Computed values

Formula & Symmetry & Case & Functional & Remark & Result & expt. \\
\hline
CaF$_{4}$H$_{2}$ & Fddd & (010)-oriented surface, 10.1 Å thick layer & LDA & - & electron affinity 1.95 eV & - \\
RuIr2Co2 & - & (0001) film, about 10 Å thick (on the ordered crystal's own axes), with Rh for the outermost Ir & LDA & - & density of states within about 0.2 eV of the Fermi level 1.668 states/eV per atom; spin polarisation near the Fermi level -13.86 %; largest spin moment on one atom 1.358 μB & - \\
D019 Co$_{3}$Mo & P6$_{3}$/mmc & Ti replacing Mo, sublattice concentration 1/6 & r²SCAN & doubtful & net spin moment of the cell 8.048 μB & - \\
CsHgAlF6 & P312 & neutral F vacancy, 27-atom cell & r²SCAN & - & net spin moment of the cell 1 μB; largest spin moment on one atom 0.293 μB & - \\
Ag$_{6}$CsRbS$_{3}$Te & Cm & - & GGA-PBEsol & - & mean electronic relative permittivity 5.312; long-wavelength refractive index (mean over directions) 2.305 & - \\
As$_{4}$Ca$_{3}$Hg$_{2}$ & C2/m & - & HSE & - & formation energy -0.79 eV/atom & - \\
γ-TeO2 & P212121 & - & DSH & - & calculated widest gap near the Fermi level 5.052 eV; calculated gap between filled and empty levels 5.052 eV & TeO2 (amorphous): optical gap 3.44 eV \\
Pb$_{5}$SSe$_{2}$Te$_{2}$ & C2/m & (010)-oriented surface, 8.8 Å thick layer & optPBE-vdW & doubtful: it includes the strain energy of another functional's geometry & surface energy 0.38 J/m2 & - \\
GaInS$_{3}$ & Cmc2$_{1}$ & - & HSE06+D3(BJ) & - & median energy of the optical transitions 6.816 eV & - \\
Al$_{6}$Ni$_{5}$Pt & Pmmm & neutral Ni-site vacancy (site 1 of 3), vs. pure elements, 24 atoms/cell & GGA-PBEsol & - & formation energy 1.13 eV & - \\
InS$_{2}$Te & R-3m & - & TM & - & density of states within about 0.2 eV of the Fermi level 0.358 states/eV per atom; mean Fermi velocity 5.172 10⁵ m/s & - \\
Au$_{3}$Cu & Pm-3m & - & HSE & - & calculated band gap 0.00 eV & band gap 0 eV (ordered L1_2, metallic, no gap) \\
Ge$_{3}$Mg$_{4}$Sr & P4/mmm & neutral Ge-site vacancy (5-fold site), vs. pure elements, 32 atoms/cell & vdW-DF-cx & doubtful: it includes the strain energy of another functional's geometry & formation energy 1.70 eV & - \\
MnP-type NiSi & - & - & r²SCAN & - & volume 11.9 Å³/atom & volume 12.09 Å³/atom (diffraction) \\
Cd$_{2}$HgSeTe$_{2}$ & P3m1 & neutral Cd-site vacancy (next to 4 Se), vs. pure elements, 36 atoms/cell & GGA-PBEsol & - & formation energy 2.92 eV & - \\
Br$_{3}$CsIn & R-3 & (10-10)-oriented surface, 7.0 Å thick layer & GAM & - & ionization energy 4.79 eV & - \\